Experiment gives Mg2Sn (Fm-3m) a highest zone-centre phonon of 221 cm⁻¹ (antifluorite, ceramic, 300 K, Raman spectroscopy). cubic Mg2Sn was studied in r2SCAN meta-GGA (remark: without LO-TO splitting), where its highest-frequency Γ mode without LO–TO splitting equals 225 cm^-1.
Within r2SCAN meta-GGA, trigonal Ag2ScInO4 (No. 164) (remark: without LO-TO splitting) is found to have a highest-frequency Γ mode without LO–TO splitting of 663 cm^-1.
Within r2SCAN meta-GGA, tetragonal YbCu4Al8 (No. 139) (remark: without LO-TO splitting) is found to have a highest-frequency Γ mode without LO–TO splitting of 393 cm^-1.
Within r2SCAN+rVV10, tetragonal Hg4CdTeSe4 (No. 119) (remark: without LO-TO splitting) is found to have a highest-frequency Γ mode without LO–TO splitting of 180 cm^-1.
orthorhombic Sr4NF5 (No. 71) was studied in r2SCAN meta-GGA (remark: without LO-TO splitting), where its highest-frequency Γ mode without LO–TO splitting equals 436 cm^-1.
Within r2SCAN meta-GGA, cubic Mg4B6O13 (No. 217) (remark: without LO-TO splitting) is found to have a highest-frequency Γ mode without LO–TO splitting of 1098 cm^-1.
monoclinic RbCdPO4 (No. 11) was studied in r2SCAN meta-GGA (remark: without LO-TO splitting), where its highest-frequency Γ mode without LO–TO splitting equals 1051 cm^-1.
Within r2SCAN meta-GGA, tetragonal RhVO4 (No. 109) (remark: has imaginary modes; without LO-TO splitting) is found to have a highest-frequency Γ mode without LO–TO splitting of 809 cm^-1.
As measured, Ni2SiO4 (Fd-3m) has a highest zone-centre phonon of 848 cm⁻¹ (Raman). Within PBEsol+U, γ-Ni2SiO4 (remark: without LO-TO splitting) is found to have a highest-frequency Γ mode without LO–TO splitting of 816 cm^-1.
monoclinic ZnNiF5 (No. 15) was studied in r2SCAN+U (remark: without LO-TO splitting), where its highest-frequency Γ mode without LO–TO splitting equals 644 cm^-1.
Within r2SCAN+U, triclinic Bi2FeTiO6 (No. 1) (remark: without LO-TO splitting) is found to have a highest-frequency Γ mode without LO–TO splitting of 682 cm^-1.
Within r2SCAN meta-GGA, Dy3(SeO3)4F (P63mc) (remark: has imaginary modes; without LO-TO splitting) is found to have a highest-frequency Γ mode without LO–TO splitting of 886 cm^-1.
Within r2SCAN meta-GGA, K2NaCuF6 (Fm-3m) (remark: without LO-TO splitting) is found to have a highest-frequency Γ mode without LO–TO splitting of 530 cm^-1.
orthorhombic Sr2PN3 (No. 64) was studied in r2SCAN meta-GGA (remark: without LO-TO splitting), where its highest-frequency Γ mode without LO–TO splitting equals 1002 cm^-1.
trigonal RbAg2FeV2O8 (No. 147) was studied in r2SCAN+U (remark: without LO-TO splitting), where its highest-frequency Γ mode without LO–TO splitting equals 925 cm^-1.
monoclinic Ba5Cr5O14 (No. 12) was studied in r2SCAN+U (remark: has imaginary modes; without LO-TO splitting), where its highest-frequency Γ mode without LO–TO splitting equals 821 cm^-1.
Within r2SCAN+rVV10, RbCdCl3 (Pnma) (remark: without LO-TO splitting) is found to have a highest-frequency Γ mode without LO–TO splitting of 258 cm^-1.
In the lab, YNbO4 (C2/c) shows a highest zone-centre phonon of 832 cm⁻¹ (M fergusonite (monoclinic), Raman-active modes only, Raman spectroscopy). Within r2SCAN meta-GGA, M-YNbO4 (remark: without LO-TO splitting) is found to have a highest-frequency Γ mode without LO–TO splitting of 811 cm^-1.
Within r2SCAN+rVV10, γ-SeO2 (Pmc21) (remark: without LO-TO splitting) is found to have a highest-frequency Γ mode without LO–TO splitting of 933 cm^-1.
cubic PoO2 (No. 225) was studied in r2SCAN meta-GGA (remark: without LO-TO splitting), where its highest-frequency Γ mode without LO–TO splitting equals 465 cm^-1.
Mn3Si (Fm-3m) was studied in r2SCAN meta-GGA (remark: without LO-TO splitting), where its highest-frequency Γ mode without LO–TO splitting equals 352 cm^-1.
Within r2SCAN meta-GGA, Li8SnO6 (R-3) (remark: without LO-TO splitting) is found to have a highest-frequency Γ mode without LO–TO splitting of 648 cm^-1.
Within r2SCAN meta-GGA, cubic V3Co (No. 223) (remark: without LO-TO splitting) is found to have a highest-frequency Γ mode without LO–TO splitting of 378 cm^-1.
SrGaGe (P63/mmc) was studied in r2SCAN meta-GGA (remark: without LO-TO splitting), where its highest-frequency Γ mode without LO–TO splitting equals 239 cm^-1.
Mg3PN (P4/mbm) was studied in r2SCAN meta-GGA (remark: has imaginary modes; without LO-TO splitting), where its highest-frequency Γ mode without LO–TO splitting equals 581 cm^-1.
Within r2SCAN meta-GGA, trigonal ZnPtIrO6 (No. 163) (remark: without LO-TO splitting) is found to have a highest-frequency Γ mode without LO–TO splitting of 675 cm^-1.
Measurements on LiInS2 (Pna21) find a highest zone-centre phonon of 400 cm⁻¹ (at room temperature, by infrared reflectivity, on a single crystal). orthorhombic LiInS2 (No. 33) was studied in r2SCAN meta-GGA (remark: without LO-TO splitting), where its highest-frequency Γ mode without LO–TO splitting equals 380 cm^-1.
orthorhombic Ag2FeF5 (No. 71) was studied in r2SCAN+U (remark: without LO-TO splitting), where its highest-frequency Γ mode without LO–TO splitting equals 507 cm^-1.
tetragonal Sr3FeTiO7 (No. 107) was studied in r2SCAN+U (remark: has imaginary modes; without LO-TO splitting), where its highest-frequency Γ mode without LO–TO splitting equals 657 cm^-1.
inverse perovskite Sr3SnO was studied in r2SCAN+rVV10 (remark: without LO-TO splitting), where its highest-frequency Γ mode without LO–TO splitting equals 259 cm^-1.
cubic Er2V2O7 (No. 227) was studied in r2SCAN+U (remark: without LO-TO splitting), where its highest-frequency Γ mode without LO–TO splitting equals 759 cm^-1.
Within r2SCAN+rVV10, monoclinic LiAuI4 (No. 14) (remark: without LO-TO splitting) is found to have a highest-frequency Γ mode without LO–TO splitting of 232 cm^-1.